DFT results

DFT (PBEsol) run on In2GaTe2Se [P-3m1], +1.5% biaxial strain in the (11-20) plane finished: volume per atom = 26.4 Å³ per atom
DFT (PBEsol) run on Ga5P4Bi [R3m] (remark: without LO-TO splitting) finished: top zone-centre optical mode = 361 cm⁻¹
DFT (PBEsol) run on stannite Cu2MnSnS4 [I-42m], +1.5% biaxial strain in the (110) plane, other dimensions held finished: net magnetization = 0.60 Bohr magnetons per atom [expt.: unstrained Cu2MnSnS4 (I-42m): saturation moment per atom = 0.5875 μB (in a saturating field, 1.4 K, vibrating-sample magnetometry)]
rev-vdW-DF2 run on Ta3ZrW2 [P4/mmm], +3% uniaxial strain along [001] finished: N(E) within ~0.2 eV of EF = 0.968 states/eV per atom
optB88-vdW run on LuCuO2 [P63/mmc], -1.5% biaxial strain in the (10-10) plane finished: calculated minimum direct energy gap = 2.491 eV
HSEsol run on CsZnAs [P63/mmc] finished: calculated minimum direct energy gap = 1.019 eV
DFT-LDA run on NaSe [P-62m] (remark: doubtful) finished: formation enthalpy = -0.87 eV per atom [expt.: formation enthalpy = -194.2 kJ/mol]
DFT (r2SCAN) run on Ag2AuTlTiSe4 [P-42m] finished: wavenumber of the lowest-lying optical phonon at the Brillouin zone centre (negative if imaginary) = 19.05 cm⁻¹